First-principles data

AuC<sub>2</sub>N<sub>3</sub> (Cmcm) (+2.4% (001) biaxial strain) was studied in evGW@r2SCAN, where its calculated minimum direct energy gap equals 5.156 eV.
NaSrCdBi (F-43m) was studied in DFT-PBEsol, where its bulk modulus K equals 28 GPa.
Experiment gives BiFeO3 (R3c) an ordered moment of 3.9 μB (for Fe, give or take 0.2, including the spin that spreads onto neighbouring oxygen, at 5 K, by inelastic neutron scattering, on a single crystal). R-phase BiFeO<sub>3</sub> (biaxially strained by -3% in the (0001) plane, cell otherwise fixed) was studied in DFT-HSE06, where its calculated minimum direct energy gap equals 3.627 eV, its largest single-site spin moment (m<sub>max</sub>) equals 4.036 μ_B, its strain energy per atom equals 25.81 meV per atom and its mean in-plane stress σ<sub>∥</sub> (positive = tensile) equals -11.91 GPa.
ordered Rb₀.₅K₂.₅P (P3m1) ((0001) biaxial strain, ε = -0.75%) was studied in DFT-PBEsol, where its lowest zone-center optical phonon frequency (negative if imaginary) equals 52.31 cm^-1.
Sb2O5 (Fdd2) (+2% biaxial strain in the (001) plane, other dimensions held) was studied in DFT-HSE06, where its calculated minimum direct energy gap equals 2.461 eV.
In experiments on unstrained LuIr (Pm-3m), the volume is 18.46 Å³/atom (diffraction). LuIr (P6<sub>3</sub>/mmc) (under uniaxial strain of +1.2% in the [0001] direction) was studied in DFT-PBEsol, where its atomic volume equals 21 Å3/atom.
Within MACE-MPA-0 (machine-learned potential), Ba<sub>4</sub>SiGeS<sub>4</sub>Se<sub>4</sub> (Pm) (under uniaxial strain of +0.75% in the [010] direction) is found to have an atomic volume of 31 Å3/atom.
ZrNb<sub>2</sub>Se<sub>4</sub>Te<sub>2</sub> (P3m1) was studied in rVV10, where its lowest zone-center optical phonon frequency (negative if imaginary) equals 21.68 cm^-1.
LiIn<sub>3</sub>P<sub>2</sub>Se<sub>2</sub> (P-4m2) was studied in DFT-PBEsol, where its harmonic mean of the directional hole effective masses equals 0.240 m₀, its Voigt–Reuss–Hill shear modulus equals 20.49 GPa, its Young's modulus E in the Hill approximation equals 53.49 GPa, its stiffness matrix element C11 equals 90.51 GPa and its stiffness matrix element C12 equals 21.11 GPa.
Within DFT-r2SCAN, Zr<sub>2</sub>Ta<sub>3</sub>Ir (R-3m) is found to have a density of 13.12 g/cc, a mean nearest-neighbour distance of 2.850 Å, a unit-cell edge length a of 5.556 Å, a unit-cell edge length c of 13.03 Å and a mean distance between the tantalum site and the 12 closest atoms of 2.975 Å.
Within DFT-PBEsol, blue gold (AuIn<sub>2</sub>) (+1% (110) biaxial strain) is found to have a lowest zone-center optical phonon frequency (negative if imaginary) of 111.8 cm^-1.
InGa<sub>3</sub>AsSb<sub>3</sub> (R3m) (biaxially strained by -4.5% in the (0001) plane, cell otherwise fixed) was studied in r2SCAN+D3(BJ)+SOC, where its average DOS within approximately ±0.2 eV of the Fermi level equals 0.029 states/eV per atom.